Computed values

formula; symmetry; system; functional; remark; result; lab value
InB3N2As2; Pmm2; -; r2SCAN meta-GGA; -; calculated energy band gap 0.0 eV; -
NbWMo2Ge8; Pmmm; -; MACE-MPA-0 (machine-learned potential); -; V/N 16 A^3/atom; -
t-Te; -; (0001) in-plane biaxial strain of -2%; PBE+D3(BJ); -; strain energy per atom 3.900 meV/atom; -
tetragonal CoPt₁₅Zr₄; P4/mmm; -; GGA-PBE; -; calculated gap between occupied and unoccupied bands at the sampled k-points (may overestimate the band gap, reported as 0 below 0.1 eV) 0.00 eV; -
orthorhombic AlCu₆Ge; Pmm2; in the unit cell of Cu₆AlSn; DFT-LDA; -; DOS within ~0.2 eV of E_F 0.291 states/eV per atom; -
monoclinic Ge₄SSe₂Te; Pm; +3% axial strain in the [010] direction; DFT-LDA; -; orientationally averaged effective hole mass (harmonic average) 0.313 m0; -
MgSnPbBr6; P312; at 2 GPa; DFT-LDA; -; calculated smallest direct gap 1.795 eV; -
TiB; P4/mmm; -; GGA-PBEsol; -; V/N 10 A^3/atom; TiB (Pnma): volume = 10.67 Å³/atom (diffraction)
orthorhombic HfMg₄O₈Ti; P222₁; -; HSE06 hybrid DFT; -; calculated smallest direct gap 5.377 eV; -
rhombohedral Cu₃Ni; R3̄m; (0001) in-plane biaxial strain of -1%; GGA-PBE; -; "lattice parameter a 2.509 Å; length of lattice vector c 25.13 Å; density ρ 9.064 g cm⁻³; average nearest-neighbor distance ⟨d_NN⟩ 2.509 Å; shortest Cu–neighbor distance in the first coordination shell 2.509 Å; distance from copper to the furthest atom in its first coordination sphere 2.572 Å"; -
Na2La2Si3O10; I4/mmm; -2.4% biaxial strain in the (001) plane; r2SCAN meta-GGA; -; V/N 10 A^3/atom; -
L12 CuNi₃; -; P = 4 GPa; MACE-MPA-0 (machine-learned potential); -; lowest zone-centre optic mode frequency (negative when imaginary) 185.0 cm⁻¹; -
rhombohedral As₂BGa; R3m; (101̄0) in-plane biaxial strain of +2%; PBE+D3; without LO-TO splitting; highest Γ-point phonon frequency 605 cm⁻¹; -
LiVNI; P-6m2; -; DFT-LDA; doubtful: it includes the strain energy of another functional's geometry; E_form -0.7 eV per atom; -
cubic NiPdSi; F4̄3m; -; GGA-PBE; -; lowest zone-centre optic mode frequency (negative when imaginary) 195.4 cm⁻¹; -
orthorhombic GeHf₂O₆; C222; (100) in-plane biaxial strain of +1%; GGA-PBE; -; V/N 22 A^3/atom; -
β-AuCd; -; -; GGA-PBEsol; -; V/N 18 A^3/atom; volume = 18.30 Å³/atom (diffraction)
tetragonal LiNbO₃; P4mm; -; GW (G0W0 from LDA); -; calculated energy band gap 3.7 eV; LiNbO3 (R3c): optical gap = 3.78 eV (single crystal, indirect, non-reduced crystal, optical absorption)
monoclinic AsB₃GaPSb₂; Pm; -; PET-OMat-S (machine-learned potential); -; lowest zone-centre optic mode frequency (negative when imaginary) 55.52 cm⁻¹; -
TiBiFe2O6; R3; at 6 GPa; GGA-PBEsol; not the ground state; "lattice parameter a 5.252 Å; length of lattice vector c 13.87 Å; density ρ 6.982 g cm⁻³; average nearest-neighbor distance ⟨d_NN⟩ 1.965 Å; shortest Fe–neighbor distance in the first coordination shell 1.932 Å; distance from iron to the furthest atom in its first coordination sphere 2.135 Å"; -
trigonal CGeSi₂; P3m1; -1.2% axial strain in the [0001] direction; r2SCAN meta-GGA; -; lowest zone-centre optic mode frequency (negative when imaginary) 111.8 cm⁻¹; -
orthorhombic AuCoSn₂; Pmma; -; GGA-PBEsol; -; DOS within ~0.2 eV of E_F 0.498 states/eV per atom; -
trigonal AuInSn₂; P3̄m1; -; r2SCAN+D3(BJ); doubtful: it includes the strain energy of another functional's geometry; E_form 0.0 eV per atom; -
trigonal Al₂AsP; P3m1; -; PBE+D3(BJ)-ATM; -; calculated smallest direct gap 1.861 eV; -
rhombohedral Al₂GaInP₄; R3m; (0001) in-plane biaxial strain of -1%; GFN1-xTB (tight binding); -; "strain energy per atom 2.094 meV/atom; average in-plane stress (tensile positive) -1.499 GPa"; -
GeSi5N8; I-4; +0.75% uniaxial strain along [110]; SevenNet-l3i5 (machine-learned potential); -; V/N 10 A^3/atom; -
tetragonal CdO₂Zn; P4̄m2; in the unit cell of MgZnO₂; HSE06 hybrid DFT; -; calculated energy band gap 1.6 eV; -
BiNbS₂Se₂; -; 2D sheet, isotropic in-plane strain of +4.5%; GGA-PBEsol; doubtful; electron affinity (EA) 5.1 eV; -
TaNbO5; P2/m; -; GGA-PBEsol; doubtful; orientationally averaged effective hole mass (harmonic average) 4.913 m0; -
rhombohedral FeNi; R3̄m; -; GGA-PBE; -; V/N 11 A^3/atom; FeNi (P4/mmm): volume = 11.49 Å³/atom (diffraction)
cubic In₂Mn₂O₇; Fd3̄m; AFM stacking of FM (001) layers; LDA+U; -; V/N 10 A^3/atom; -
CoNi₂O₄ spinel; Fd3̄m; -; r2SCAN meta-GGA; -; calculated gap between occupied and unoccupied bands at the sampled k-points (may overestimate the band gap, reported as 0 below 0.1 eV) 0.00 eV; -